First-principles data

rock-salt HfC (Fm-3m) by DFT-r2SCAN → incompressibility 246 GPa; vs measured: bulk modulus 243 GPa (rock salt, single crystal, from measured single-crystal elastic constants)
BiScO3 (R3c) by DFT-r2SCAN → mean atomic volume 13.8 A^3/atom; vs measured: BiScO3 (C2): volume 13.73 Å³/atom (diffraction)
chalcopyrite magnesium germanium phosphide by HSE06, on the structure from r2SCAN+rVV10 → high-frequency dielectric constant (HSE06) 7.96
O4 Pd1 Sr2 (I4/mmm) by DFT-r2SCAN → net magnetic moment μ 0.00 Bohr magnetons per atom
germanium ditelluride (I-42d) by DFT-r2SCAN → rigidity modulus 9 GPa, elastic modulus (E) 22 GPa
In3 Sc4 Zn1 (Im-3m) by DFT-r2SCAN → line resistivity at 8 nm linewidth and 300 K (square cross-section, r2SCAN) 49.2 micro-ohm cm
ordered Hg₀.₂₅Zn₀.₇₅Te (Pmn2₁) by r2SCAN+rVV10 → net magnetic moment μ 0.00 Bohr magnetons per atom
vanadium monoboride (Pnma), spin-orbit: if heavy by DFT-r2SCAN → line resistivity at 8 nm linewidth and 300 K (square cross-section, r2SCAN with any spin-orbit coupling correction) 25.3 micro-ohm cm
Ga1 Mg2 N4 Sb1 (Pmn2₁) by DFT-HSE06 → calculated direct gap Eg^dir 2.68 eV
Ba1 Hg2 O3 (Immm) by DFT-r2SCAN → incompressibility 95 GPa
K2 Mg2 O7 Si2 (P-31m) by AMSET without the carriers' screening of phonons (r2SCAN's bands fitted to HSE06's, with spin-orbit coupling) → Fröhlich scattering fraction for electrons in the impurity-free crystal at 600 K 98 %, AMSET peak σS² along the most favourable axis divided by σS² along the least favourable axis at equal n-type doping and 600 K 1.0, n-type PF_max at 600 K (AMSET, best axis) 1.5 μW/(cm K²), σ (AMSET, ne = 10¹⁹ cm⁻³, T = 600 K) 18 S/cm, electron drift mobility μ computed using AMSET at a carrier density of 10¹⁹ cm⁻³ and 600 K 11 cm² V⁻¹ s⁻¹
Al1 B1 Cu2 S4 (I-4) by r2SCAN's bands fitted to HSE06's (with spin-orbit coupling) → band gap used in the calculation (HSE06 with spin-orbit coupling) 3.02 eV
Zr2Ni6Cu (C2/m), (021) surface, no spin by DFT-r2SCAN → specific surface energy 2.32 J/m2
calcite-type indium orthoborate by r2SCAN+rVV10 → calculated Kane energy parameter of the lowest vertical band-to-band transition 2.42 eV
Al2 Hf3 (P4₂/mnm) by DFT-r2SCAN → formation energy per atom -0.38 eV atom⁻¹
GaAl3O6 (R3) by r2SCAN+U, of the electrons alone, at long wavelengths → double refraction 0.015, refr. index 1.811